Zr2TiN3 [P2/m, monoclinic] / DFT (LDA) (remark: doubtful: it includes the strain energy of another functional's geometry) / formation energy per atom -2.1 eV atom⁻¹
LiNbO3-type magnesium metasilicate / MACE-MPA-0 (machine-learned potential) / Voigt–Reuss–Hill shear modulus 133.8 GPa / Young's modulus E in the Hill approximation 332.8 GPa / elastic stiffness constant C11 447.0 GPa / elastic stiffness constant C12 151.6 GPa / elastic stiffness constant C13 99.83 GPa / elastic stiffness constant C33 367.5 GPa; vs measured: MgSiO3 (perovskite, Pnma): shear modulus = 185 GPa (298 K); MgSiO3 (phase not stated): Young's modulus = 90 GPa (ceramic)
ZrTi7Si8 [Amm2] / PET-OMAD-S (machine-learned potential) (remark: without LO-TO splitting) / highest phonon wavenumber at q = 0 (without LO–TO splitting) 404 cm^-1
ZrMoP [P-62m, hexagonal], biaxial ε∥ = +1.6%, (0001) plane / DFT (PBEsol) / strain perpendicular to the (0001) plane -1.192 %
wurtzite HgSe [P63mc] / DFT (LDA) / volume 28 A^3/atom; vs measured: HgSe (F-43m): volume = 28.15 Å³/atom (diffraction)
GeZrO4 [Pmmn, orthorhombic] / DFT (r2SCAN) (remark: doubtful: it includes the strain energy of another functional's geometry) / formation energy per atom -2.5 eV atom⁻¹
beta-molybdenum disilicide, biaxial ε∥ = +2.4%, (0001) plane / PET-OMAD-S (machine-learned potential) (remark: without LO-TO splitting) / highest phonon wavenumber at q = 0 (without LO–TO splitting) 408 cm^-1; vs measured: unstrained MoSi2 (I4/mmm): highest zone-centre phonon = 440 cm⁻¹ (Raman scattering)
LaScSi2O7 [C2, monoclinic] / MACE-MPA-0 (machine-learned potential) / volume 13 A^3/atom
rock-salt vanadium monocarbide, biaxial ε∥ = +1%, (001) plane / rev-vdW-DF2 / volume 9 A^3/atom; vs measured: unstrained VC (Fm-3m): volume = 9.14 Å³/atom (diffraction)
ordered Hf0.5Zr0.25Ti0.25O2 [P-42m, tetragonal] / RPBE (remark: doubtful: it includes the strain energy of another functional's geometry) / formation energy per atom -3.1 eV atom⁻¹
TaWMoAs3 [Amm2, orthorhombic] / revTPSS (remark: doubtful: it includes the strain energy of another functional's geometry) / formation energy per atom -0.3 eV atom⁻¹
PdRuSi [P-62m, hexagonal], cell parameters taken from PdNiSi / DFT (PBEsol) / ⟨dNN⟩ 2.345 angstrom / average Ru-site bond length (4 nearest neighbors) 2.314 angstrom
MoSn2S6 [C2/m, monoclinic], biaxial ε∥ = -2.4%, (001) plane / DFT (LDA) (remark: doubtful: the run may have ended in a false, metastable or unconverged electronic or spin state) / net magnetic moment μ 0.0 μ_B/atom
zinc-blende indium(III) arsenide, biaxial ε∥ = -1.6%, (001) plane / DFT (PBEsol) / volume 28 A^3/atom; vs measured: unstrained InAs (F-43m): volume = 27.79 Å³/atom (diffraction)
Ti2NbVO8 [Cm] / PET-OMat-S+D3(BJ) (machine-learned potential) / Voigt–Reuss–Hill shear modulus 50.56 GPa / Young's modulus E in the Hill approximation 137.8 GPa
LuYO3 [P3m1, trigonal], biaxial ε∥ = +1%, (0001) plane / DFT (PBEsol) / elastic strain energy 2.304 meV per atom / average in-plane normal stress (+ tensile, − compressive) 3.022 GPa